[r2SCAN meta-GGA] Pd₃MoZr₄ (P4/mmm): product of resistivity and electron mean free path along the least favourable axis = 13.1 ×10⁻¹⁶ Ω m²
[r2SCAN meta-GGA] Pt₃ZrCa₂Si₄ (P4̄m2): CIELAB lightness L* = 78, a* = 0.00, yellowness (b*) = 3, C* (CIELAB color) = 3
[HSE06 hybrid DFT] Ru₂CaBa₃O₉ (P3̄m1): calculated E_gap = 2.57 eV
[r²SCAN+U] monoclinic NaVO₅P: dNN(P–O) = 1.54 Å, dNN(V–O) = 1.65 Å, dNN(Na–O) = 2.26 Å
[r2SCAN meta-GGA] MoW₃Ta₄ (Pmmm): volume-normalised absorption cross-section of a small spherical particle in water over 400–700 nm = 14 μm²/μm³, volume-normalised absorption cross-section of a small spherical particle in water over 700–1350 nm = 4.4 μm²/μm³
[r2SCAN meta-GGA] Nb3W2Mo3 (Immm): dNN(W–Mo) = 2.70 Å, dNN(Nb–Mo) = 2.77 Å
[r²SCAN+rVV10 shifted to the HSE06 gap] Sr₂BaS₃ (P3̄m1): ordinary index no at 589 nm (E ⊥ c) = 2.17, refractive index along the c axis at 589 nm = 2.18
[HSE06 hybrid DFT] YCl4 (C2/m): calculated Eg (direct) = 4.55 eV, calculated fundamental gap including spin–orbit effects = 4.49 eV
[r²SCAN+rVV10] Au₂CaCl₈ (C2/c): calculated E_gap = 1.78 eV
[r2SCAN meta-GGA] AgYCa₂ (P4mm): incompressibility K = 30.2 GPa
[r2SCAN meta-GGA] Zn₃Ni₂Ca (P6/mmm): product of resistivity and electron mean free path along the least favourable axis = 16.9 ×10⁻¹⁶ Ω m²
[r2SCAN meta-GGA] CdSO3 (P21/c): avg. Bader vol. (Cd) = 14.7 Å3, avg. Bader vol. (S) = 11.0 Å3, avg. Bader vol. (O) = 14.6 Å3
[r2SCAN meta-GGA] CuIr₂Sr₂Si₃ (Amm2): Vzz at the Cu nucleus = 8.46 ×10²¹ V/m², asymmetry parameter η of the Cu EFG tensor = 0.54, magnitude of CQ(Cu) = 45.0 MHz, Cu NQR frequency ν_NQR (highest line) = 23.6 MHz
[r2SCAN meta-GGA] Ag₆Mg₅Sc (Immm): CIELAB lightness L* = 89, a* = -1, yellowness (b*) = 0.00, C* (CIELAB color) = 1
[r²SCAN+rVV10] GaTl₂NaBr₄ (P2/m): calculated min. direct gap (incl. SOC) = 1.73 eV
[r²SCAN+rVV10] CaSrAs₂ (P6̄2m): average Bader charge of Sr = 1.41 e, average Bader charge of Ca = 1.42 e, average Bader charge of As = -1.41 e
[r²SCAN+rVV10] NpPd₂Cs₂S₄ (C2/m): dNN(Pd–S) = 2.35 Å, dNN(Np–S) = 2.71 Å, dNN(Cs–S) = 3.50 Å
[r²SCAN+rVV10] InCa₁₁Sb₉ (Iba2): occupied Sb 5p band center relative to the valence band maximum = -1.85 eV
[HSE06 hybrid DFT] OsRb₂Cl₄F₂ (I4/mmm): calculated Eg (direct) = 2.21 eV
[r2SCAN meta-GGA] tetragonal perovskite TiSnO3 (P4mm): bulk modulus B0 = 75 GPa; vs measured: TiSnO3 (R-3): bulk modulus = 23 GPa (synchrotron powder diffraction in a diamond anvil cell to 19 GPa)
[r2SCAN meta-GGA] CuFeSb₂ (P3̄m1): size of the spin moment per iron atom with spin-orbit interaction included = 2.58 μB
[r2SCAN meta-GGA] Ga₃Ho₅ (P6₃/mcm): enthalpy of formation = -0.58 eV atom⁻¹
[r²SCAN+U shifted to the HSE06 gap] Sr2NiHfO6 (Fm-3m): long-wavelength limit of the optical refractive index n∞ = 2.43, optical permittivity ε_opt = 5.92, n(589 nm) = 2.71, direct optical absorption onset E_onset at 1 μm⁻¹ = 2.74 eV, calculated absorption onset energy minus bandgap = 0.44 eV, direct optical absorption onset E_onset at 10 μm⁻¹ = 2.80 eV
[r2SCAN meta-GGA] Y2ScAl3 (P4/mmm): absorptive part of the interband relative permittivity at 0.5 eV = 9.5, absorptive part of the interband relative permittivity at 0.75 eV = 17, absorptive part of the interband relative permittivity at 1 eV = 27, absorptive part of the interband relative permittivity at 1.25 eV = 29, absorptive part of the interband relative permittivity at 1.5 eV = 32, absorptive part of the interband relative permittivity at 2 eV = 30
[r²SCAN shifted to the HSE06 gap] Ca2ScSbO6 (C2/m): long-wavelength limit of the optical refractive index n∞ = 1.89, optical permittivity ε_opt = 3.59, n(589 nm) = 1.92, long-wavelength Δn = 0.020, 589 nm birefringence = 0.021, Vd = 46
[r2SCAN meta-GGA] Ta₄NiS₈ (P6₃/mmc): 3d-projected local density of states at the Fermi level per eV per nickel atom = 0.26, 5d-projected local density of states at the Fermi level per eV per tantalum atom = 0.58, 3p-projected local density of states at the Fermi level per eV per sulfur atom = 0.090
[r²SCAN+rVV10] CsLi2(NH2)3 (Cmcm): average electron effective mass = 0.48 m_e
[r²SCAN+rVV10] TiTeS (P21/m): Vzz at the Ti nucleus = -1.79 ×10²¹ V/m², asymmetry parameter η of the Ti EFG tensor = 0.51, magnitude of CQ(Ti) = 10.7 MHz, Ti NQR frequency ν_NQR (highest line) = 2.23 MHz, Vzz at the Te nucleus = 18.6 ×10²¹ V/m², asymmetry parameter η of the Te EFG tensor = 0.48
[HSE06 hybrid DFT] AgLiSiF₆ (P3̄1c): calculated E_gap = 5.40 eV
[r2SCAN meta-GGA] Ir₂HfSc₂ (P3̄m1): bare Drude plasma energy = 4.41 eV, lowest unscreened intraband plasma energy over electric-field directions = 4.29 eV, lowest plasmon energy = 12.85 eV, total solar absorptance of an opaque surface = 50 %, VLT (10 nm film) = 19 %, width of the hyperbolic region = 0.00 eV
[r2SCAN meta-GGA] PdNi₆Co (P4/mmm): absorptive part of the interband relative permittivity at 3 eV = 10, absorptive part of the interband relative permittivity at 5 eV = 4.4
[r²SCAN+U+rVV10] TiCeNa₂Cl₈ (P2/m): dNN(Ti–Cl) = 2.37 Å, dNN(Ce–Cl) = 2.69 Å, dNN(Na–Cl) = 2.71 Å